{"formula": "TiNi", "sg": "P4/nmm, No. 129", "experiment": "TiNi (P21/m): volume = 13.69 Å³/atom (diffraction)", "xc": "HSE06", "average volume per atom [Å³/atom]": 13.4}